First-principles data

compound & symmetry & case & experimental value & method & remark & result \\
\hline
Ti$_3$C$_2$N & P-3m1 & - & - & RPA@r2SCAN & doubtful: it includes the strain energy of another functional's geometry & formation enthalpy -1.2 eV per atom \\
InB$_3$Sb$_2$As$_2$ & Amm2 & - & - & r²SCAN & - & DOS near E$_F$ (about ±0.2 eV) 0.167 states/eV per atom \\
TaW3Ni2 & Fmm2 & - & - & r²SCAN & without LO-TO splitting & highest phonon wavenumber at q = 0 (without LO–TO splitting) 356 cm^-1 \\
chalcopyrite copper gallium ditelluride & - & +3% uniaxial strain along [100], other dimensions held & - & PET-OMat-S (machine-learned potential) & - & strain energy 5.130 meV per atom; tension-positive uniaxial stress 1.921 GPa \\
TaRh$_2$Ru & P4/mmm & - & - & PET-OMat-S (machine-learned potential) & - & bulk elastic modulus 256 GPa \\
fct iron platinum & - & - & net moment = 1.7 μB/atom & HSE06 & - & net magnetic moment μ 1.9 μB per atom \\
Rb$_2$AuBr & Fm-3m & on the lattice of Cs2AuBr & - & PBEsol & - & calculated E$_g$ (direct) 3.009 eV \\
Al6PAs5 & P-4m2 & at 3 GPa & - & PET-OMat-S (machine-learned potential) & - & mean atomic volume 22 Å^3/atom \\
NaPtAgGe2 & I-4m2 & - & - & PBEsol & - & mean atomic volume 19 Å^3/atom \\
CaY$_2$InC & P4/mmm & - & - & r²SCAN & - & room-temperature resistivity 130 μΩ·cm \\
AgCu$_2$AsTe$_4$ & I-42m & -0.8% biaxial strain in the (001) plane & - & r2SCAN+D3(BJ) & - & DOS near E$_F$ (about ±0.2 eV) 0.197 states/eV per atom; strain energy 0.684 meV per atom; mean in-plane stress σ$_∥$ (positive = tensile) -0.461 GPa \\
RbCsAg$_3$AuP$_2$ & Cm & - & - & PBEsol & doubtful & average high-frequency dielectric constant 9.222; polarization-averaged long-wavelength refractive index 3.037 \\
MgPb$_2$As$_2$ & C2/m & - & - & MACE-MPA-0 (machine-learned potential) & - & mean atomic volume 27 Å^3/atom \\
ScGaAl2N4 & Cm & - & - & PBEsol & - & formation enthalpy -1.3 eV per atom \\
SrRu$_2$O$_6$ & P-31m & - & - & r²SCAN & - & mean atomic volume 14 Å^3/atom \\
Co$_2$Al$_2$Ge & P-3m1 & - & - & SevenNet-0 (machine-learned potential) & - & lowest optical-branch frequency at the BZ center (negative for an imaginary mode) 105.0 cm^-1 \\
CsAcSe2 & P63/mmc & +1.6% biaxial strain in the (11-20) plane & - & MACE-MPA-0 (machine-learned potential) & - & strain energy 3.272 meV per atom; mean in-plane stress σ$_∥$ (positive = tensile) 0.819 GPa \\
Al6N2P3As & P3m1 & - & - & PET-MAD-S 1.6 (machine-learned potential) & - & bulk elastic modulus 97 GPa \\
Ta$_5$W & Cmmm & - & - & rMS-RPBEl & - & DOS near E$_F$ (about ±0.2 eV) 1.110 states/eV per atom \\
zinc monoselenide & - & - & volume = 22.76 Å³/atom (diffraction) & PBEsol & - & mean atomic volume 22 Å^3/atom \\
BaCaAg2Sn2 & Imm2 & -2.25% biaxial strain in the (100) plane & - & PBEsol & - & DOS near E$_F$ (about ±0.2 eV) 0.350 states/eV per atom; strain energy 6.739 meV per atom; mean in-plane stress σ$_∥$ (positive = tensile) -1.946 GPa \\
niobium gallium carbide & R3m & - & - & HISS & - & DOS near E$_F$ (about ±0.2 eV) 0.313 states/eV per atom; Fermi-surface average of v$_F$ 6.080 10⁵ m/s \\
ordered FrNaTe$_{0.75}$Se$_{0.25}$ & I4mm & +1% uniaxial strain along [110] & - & PET-MAD-S 1.6 (machine-learned potential) & - & mean atomic volume 40 Å^3/atom \\
ScTaN$_2$O & Ima2 & - & - & PBEsol & - & transverse wave speed c$_T$ in a polycrystalline solid 3.778 km/s; Debye temperature from elastic constants 556.7 K \\